Computed values

MgGd2B4O10 (P21/c, #14) | r²SCAN | atomic volume 9 A^3/atom
Nb14C6NTe7Se7 (P3, #143) | r²SCAN+rVV10 | atomic volume 18 A^3/atom
In3Pt12Ti (P4/mmm, #123) | r²SCAN | atomic volume 16 A^3/atom
CdBaO2 (P3121, #152) | r²SCAN | atomic volume 20 A^3/atom; vs measured: CdBaO2 (Pnma): volume = 16.86 Å³/atom (diffraction)